Calculated properties

carbon dioxide phase III ((010) biaxial strain, ε = +0.75%) was studied in r²SCAN+D3(BJ) (remark: without LO-TO splitting), where its highest-frequency Γ mode without LO–TO splitting equals 2390 cm⁻¹. Measurements on CO2 (alpha-CO2 (cubic), Pa-3) find a highest zone-centre phonon of 2344 cm⁻¹ (film, 65 K, infrared transmission spectroscopy). trigonal Ni2PtAl3 [#156] ((10-10) biaxial strain, ε = -0.5%) was studied in r²SCAN+SOC, where its electronic density of states near the Fermi level (within about 0.2 eV) equals 0.458 states/eV per atom. Within PBEsol, orthorhombic Hf2CoPd3Ge3 [#38] is found to have a volume per atom of 15.6 Å^3/atom. Within PBEsol, LaGaN2 [P3121] (-2.4% uniaxial strain along [0001]) is found to have an electron band mass of 1.10 m_0.